First-principles data

We ran DFT-PBEsol on Fe$_5$NiGa$_2$ intermetallic [I4/mmm, no. 139] (-1% equibiaxial strain in (100)) and found that its volume per atom is 11.4 Å^3/atom. When Pb2HfOS3 [Immm] is calculated with DFT (r2SCAN), the volume per atom is 22.2 Å^3/atom. When the strontium lead selenide SrPb$_5$Se$_6$ [C2/m, no. 12] is calculated with r²SCAN+SOC, the volume per atom is 29.7 Å^3/atom. When the scandium indium nitride Sc$_2$InN [C2/m, no. 12] is calculated with DFT (r2SCAN), the volume per atom is 17.1 Å^3/atom. When VCaO$_2$H [P4/mmm, no. 123] is calculated with r²SCAN+rVV10 (remark: not the ground state; doubtful), the volume per atom is 10.1 Å^3/atom. When the potassium zinc antimonide KZnSb [P6$_3$/mmc, no. 194] is calculated with DFT-PBEsol, the volume per atom is 30.1 Å^3/atom. In the lab, it shows a volume of 31.24 Å³/atom (diffraction). When NbRhPtZn intermetallic [F222, no. 22] is calculated with hybrid DFT (HSE06), the volume per atom is 14.8 Å^3/atom. When the lanthanum cobalt tin silicide La$_2$Co$_2$SnSi [P4mm, no. 99] is calculated with r²SCAN+rVV10, the volume per atom is 22.1 Å^3/atom. We ran PBEsol+D3 on the barium strontium indium oxide Ba$_2$SrIn$_4$O$_9$ [R32, no. 155] and found that its volume per atom is 15.2 Å^3/atom. We ran rVV10 on PtSnSSe$_3$ [P3m1, no. 156] and found that its volume per atom is 23.5 Å^3/atom. We ran GFN1-xTB (tight binding) on zinc-blende BP [F-43m] (-2% biaxial strain in the (110) plane) and found that its volume per atom is 11.6 Å^3/atom. Experiment gives unstrained BP (F-43m) a volume of 11.68 Å³/atom (diffraction). When the hafnium tantalum nitride HfTa$_2$N [P4/nmm, no. 129] (pressurized to 2 GPa) is calculated with hybrid DFT (HSE06), the volume per atom is 15.0 Å^3/atom. When hafnium diantimonide [I4/mcm, no. 140] is calculated with hybrid DFT (HSE06), the volume per atom is 23.6 Å^3/atom. Experimentally, HfSb2 (Pnnm) has a volume of 24.00 Å³/atom (diffraction). When Al$_7$P$_2$As$_5$ [R3m, no. 160] is calculated with DFT (r2SCAN), the volume per atom is 22.2 Å^3/atom. When Si5C3 [R3m] (-2% uniaxial strain along [0001]) is calculated with DFT (r2SCAN), the volume per atom is 12.3 Å^3/atom. We ran DFT-PBEsol on Ca$_4$TeSBr$_2$ [P2/m, no. 10] and found that its volume per atom is 26.3 Å^3/atom. When Fr2BaSrF6 [Fm-3m] (+1% biaxial strain in the (111) plane) is calculated with HISS, the volume per atom is 24.2 Å^3/atom. When the titanium zinc silicide TiZn$_2$Si [P4/mmm, no. 123] (+2% equibiaxial strain in (001)) is calculated with DFT (LDA), the volume per atom is 13.7 Å^3/atom. We ran hybrid DFT (HSE06) on Ga$_3$InPSb$_2$As [Pmm2, no. 25] (uniaxial strain ∥ [001]: -3%) and found that its volume per atom is 26.2 Å^3/atom. We ran DFT-PBEsol on BaO2 [Cmcm] (-2.4% uniaxial strain along [010]) and found that its volume per atom is 19.7 Å^3/atom. As measured, unstrained BaO2 (I4/mmm) has a volume of 16.52 Å³/atom (diffraction). When the calcium zinc aluminum germanide Ca$_3$ZnAl$_3$Ge$_2$ [P-62m, no. 189] is calculated with DFT (r2SCAN), the volume per atom is 20.8 Å^3/atom. When ordered InAs$_{0.4}$Sb$_{0.6}$ [R3m, no. 160] is calculated with MACE-MPA-0 (machine-learned potential), the volume per atom is 33.6 Å^3/atom. We ran SOGGA on CaZn2Al2 [Fmmm] and found that its volume per atom is 18.6 Å^3/atom. We ran PET-MAD-S 1.6 (machine-learned potential) on Si$_3$Ge$_2$Sn [I-4m2, no. 119] (pressurized to 1 GPa) and found that its volume per atom is 22.9 Å^3/atom.